Calculated properties

Q: What does r2SCAN+rVV10 give for CsCl-type cesium fluoride?
A: The net magnetic moment μ is 0.00 μB/atom.

Task: estimate the r2SCAN meta-GGA result for Ca2SiB2O7 (C2/c).
Answer: net magnetic moment μ 0.00 μB/atom

Q: What does an optimally tuned hybrid with spin-orbit coupling give for wulfenite (lead(II) molybdate) (I4_1/a)?
A: The calculated band gap is 3.98 eV.

Task: estimate the HSE06 hybrid DFT result for Rb2PdP2 (Cmcm).
Answer: calculated band gap 1.77 eV

Q: What does HSEsol give for RaSrI4 (P2_1)?
A: The calculated min. direct gap is 4.68 eV and the ρ_calc is 5.05 g/cm3.

Task: estimate the r2SCAN+rVV10 result for K2Ti2O3S2 (C2/m).
Answer: cell volume per atom 18.9 Å3/atom

Task: estimate the r2SCAN meta-GGA result for LaNiIn4 (Cmcm).
Answer: shear elastic modulus 36 GPa and Young's modulus 93 GPa

Task: estimate the r2SCAN meta-GGA result for copper(II) pyroarsenate (C2/c).
Answer: cell volume per atom 12.6 Å3/atom
In experiments on it, the volume is 12.40 Å³/atom (293 K, diffraction).

Q: What does the Bethe-Salpeter equation (on r2SCAN's bands) give for Rb2NaVO4 (P21/m) (gap: HSE06)?
A: The S_1 exciton binding energy (BSE) is 3.036 eV, the first bright exciton energy above S_1 is 334 meV, the total oscillator strength density of the lowest-lying bright exciton is 0.19 per nm³, the f_osc (first bright exciton, optimal polarization) is 0.6 per nm³ and the exciton singlet–triplet splitting is 347.7 meV.

Q: What does r2SCAN+rVV10 give for Mg3SbAs (Pnma)?
A: The formation energy is -0.58 eV/atom.

Task: estimate the r2SCAN meta-GGA result for CoZr4S8 (Pm).
Answer: ρ_calc 4.08 g/cm3, decomposition energy (negative if stable) 19 meV/atom and atomization energy per atom 5.57 eV/atom

Q: What does HSE06 hybrid DFT give for Ga4Hf3O12 (R3)?
A: The calculated band gap is 4.98 eV.